Simulation summary

* zinc-blende ZnSe: LDA calculated VBM–CBM gap 1.3 eV [experimental value: band gap 2.69 eV (bulk, UV-Vis absorption)]
* Zn2Au2Ba3As4 (P-3m1, #164): BEEF-vdW elastic constant C44 25.04 GPa, Poisson's ratio (Hill) 0.254, longitudinal sound speed in the polycrystalline material 3.492 km/s, vt (polycrystal) 2.004 km/s, Debye temperature from elastic constants 219.7 K
* Pt2MnSc (I4/mmm, #139), on the lattice of TiMnPt2: r²SCAN total magnetic moment per atom 1.1 μB/atom
* cadmium indium sulfide (CdIn2S4) (I-4, #82), on the lattice of CdGa2S4: HSE06@PBE calculated minimum direct energy gap 2.362 eV [experimental value: unstrained CdIn2S4 (phase not stated): smallest direct gap 2.65 eV (77 K, photovoltaic effect)]
* VMoC (Cmmm, #65): r²SCAN D(E) averaged from about 0.2 eV below to about 0.2 eV above EF 0.703 states/eV per atom, free-carrier plasma energy averaged over all directions 4.401 eV, ⟨ρλ⟩ (orientational average) 9.642 10⁻¹⁶ Ω m²
* Al3Cu2Mg (P4/mmm, #123): HSE06 D(E) averaged from about 0.2 eV below to about 0.2 eV above EF 0.251 states/eV per atom
* Zn2Cd2S3Te (R3m, #160), -2% biaxial strain in the (0001) plane: MACE-MPA-0 (machine-learned potential) E_strain 5.049 meV/atom, mean biaxial stress (tension positive) -1.635 GPa
* IrLa6O12 (R-3, #148), +1.6% uniaxial strain along [0001]: HSE06 total magnetic moment per atom 0.2 μB/atom
* molybdenum(III) oxide (Mo2O3) (R-3c, #167), +1% uniaxial strain along [11-20]: r²SCAN mean atomic volume 10 A^3/atom
* Cu4AgAl (F-43m, #216): PBEsol lowest optical-branch frequency at the BZ center (negative for an imaginary mode) 62.34 cm-1
* InZnCsF6 (P312, #149): SCAN+rVV10 mean atomic volume 19 A^3/atom
* TiSnS2Se2 (C2, #5): HISS calculated minimum direct energy gap 2.905 eV
* HgMg2N2 (C2/m, #12): HSE06 (remark: without LO-TO splitting) maximum zone-center phonon frequency (no LO-TO splitting) 696 cm-1
* SrTiBr6 (R-3m): rev-vdW-DF2 lowest optical-branch frequency at the BZ center (negative for an imaginary mode) -32.55 cm-1
* Cu7Co (Fm-3m, #225): PBEsol (remark: not the ground state) elastic constant C44 98.63 GPa, largest local magnetic moment (spin contribution) 1.017 Bohr magnetons, Poisson's ratio (Hill) 0.337, longitudinal sound speed in the polycrystalline material 5.235 km/s, vt (polycrystal) 2.594 km/s, Debye temperature from elastic constants 387.6 K
* Ti4GaSi (I422): HSEsol+SOC calculated VBM–CBM gap 0.0 eV
* AgBS2 (I-42d, #122): mTASK average electron effective mass 0.36 m0
* stannite copper cadmium germanium selenide, -3.6% biaxial strain in the (001) plane: LDA mean atomic volume 22 A^3/atom
* ScAlN2 (Pmc21), -0.75% uniaxial strain along [010]: TM mean atomic volume 12 A^3/atom
* AgAsSnS4 (Imma): PBEsol (remark: without LO-TO splitting) maximum zone-center phonon frequency (no LO-TO splitting) 337 cm-1
* PdCaO3 (R-3, #148): r²SCAN (remark: without LO-TO splitting) maximum zone-center phonon frequency (no LO-TO splitting) 646 cm-1
* Ba3SrO8 (Immm): r²SCAN average electron effective mass 0.60 m0
* MnNiAl (P4/nmm): PET-OMat-S (machine-learned potential) lowest optical-branch frequency at the BZ center (negative for an imaginary mode) 149.6 cm-1
* Hg5CdS2Se4 (P1, #1): HSE06 calculated VBM–CBM gap 0.3 eV
* AlGaAsSb (P3m1, #156): PET-OMat-S (machine-learned potential) formation energy from the elements -0.3 eV/atom
* Pt2Sn2S7Te (Cm, #8), +3.6% shear strain between [001] and [010]: HSE06 (remark: without LO-TO splitting) maximum zone-center phonon frequency (no LO-TO splitting) 345 cm-1
* Ga5InAs6 (P31m, #157), -3% uniaxial strain along [11-20]: HSE06 calculated VBM–CBM gap 0.9 eV
* HfGe2 (Cmcm), +2% uniaxial strain along [001], other dimensions held: optB86b-vdW D(E) averaged from about 0.2 eV below to about 0.2 eV above EF 0.282 states/eV per atom
* LuLa3O6 (P3m1, #156): r²SCAN static relative permittivity 24
* AlB3P2Sb2 (Cmm2, #35), at 6 GPa: r2SCAN+SOC mean atomic volume 16 A^3/atom
* RuHfK2O6 (Fm-3m, #225), on the lattice of K2NbRuO6: TPSS (remark: doubtful: a missing or small moment may come from starting with too little spin, or none) D(E) averaged from about 0.2 eV below to about 0.2 eV above EF 0.496 states/eV per atom
* skippenite (Bi2Se2Te) (R-3m), +0.75% biaxial strain in the (0001) plane: HSE06+D3(BJ) calculated minimum direct energy gap 1.014 eV, E_strain 0.860 meV/atom, mean biaxial stress (tension positive) 0.631 GPa [experimental value: unstrained Bi2Se2Te (alloy, R-3m): band gap 0.25 eV (ARPES at 10-80 K)]